Simulation summary

crystal & space group & system & functional & remark & result & lab value \\
\hline
Sn4GeSe5 & R-3m & - & r2SCAN meta-GGA & - & volume 26 Å³ per atom & - \\
AgInP2Se5S & P1 & - & DFT-LDA & - & calculated minimum direct band gap 0.842 eV & - \\
WMoS4 & P-6m2 & (0001) biaxial strain, ε = +1.5% & N12-SX & - & calculated minimum direct band gap 1.754 eV & unstrained WMoS4 (alloy, P63/mmc): smallest direct gap 1.92 eV (80 K, reflectance) \\
Rb2Ca2H4ClF & I4/mmm & - & DFT-LDA & - & conduction-band effective mass 0.45 m_0 & - \\
Ag5Cu & P-3m1 & - & PET-MAD-S 1.6 (machine-learned potential) & - & volume 16 Å³ per atom & - \\
MgCd4S5 & R3m & - & mBJ & - & calculated minimum direct band gap 2.782 eV & - \\
HfSnO4 & I-4m2 & - & r2SCAN meta-GGA & - & ΔHf -2.8 eV per atom & - \\
BaCaH2O2At2 & Cm & - & PET-MAD-S 1.6+D3(BJ) (machine-learned potential) & without LO-TO splitting & highest optical phonon frequency at Γ 3732 1/cm & - \\
Ti2TaGe & Fm-3m & on the lattice of Ti2TaSn & DFT (PBEsol) & - & density of states N(E) averaged over approximately EF ± 0.2 eV 0.796 states/eV per atom; avg. Fermi velocity vF 3.147 10⁵ m/s; direction-averaged Drude plasma frequency 3.626 eV; ρ × λ (directional average) 12.25 10⁻¹⁶ Ω m² & - \\
NbW2Mo9 & Immm & - & DFT (PBEsol) & - & volume 16 Å³ per atom & - \\
Ti3Mo2 & R-3m & - & r2SCAN meta-GGA & - & cell parameter a 4.494 angstrom; lattice parameter c 13.90 angstrom; volumetric mass density 6.878 g/cm3; mean NN distance 2.641 angstrom & - \\
NbW2Pt3 & P4/mmm & - & DFT (PBEsol) & - & density of states N(E) averaged over approximately EF ± 0.2 eV 0.722 states/eV per atom; modulus of rigidity (Hill average) 149.9 GPa; VRH-averaged elastic modulus E 385.4 GPa; C11 591.0 GPa; C12 74.28 GPa; C13 223.7 GPa & - \\
Pb3Ge2Sn & P3m1 & - & DFT (PBEsol) & - & ΔHf 0.3 eV per atom & - \\
SrSnN & P4/nmm & - & r2SCAN+rVV10 & - & density of states N(E) averaged over approximately EF ± 0.2 eV 0.181 states/eV per atom & - \\
Na2InGaH4 & Amm2 & +0.8% uniaxial strain along [001] & HSE06 hybrid DFT & without LO-TO splitting & highest optical phonon frequency at Γ 1645 1/cm & - \\
CaLaS2 & P4/mmm & - & WC & - & volume 24 Å³ per atom & - \\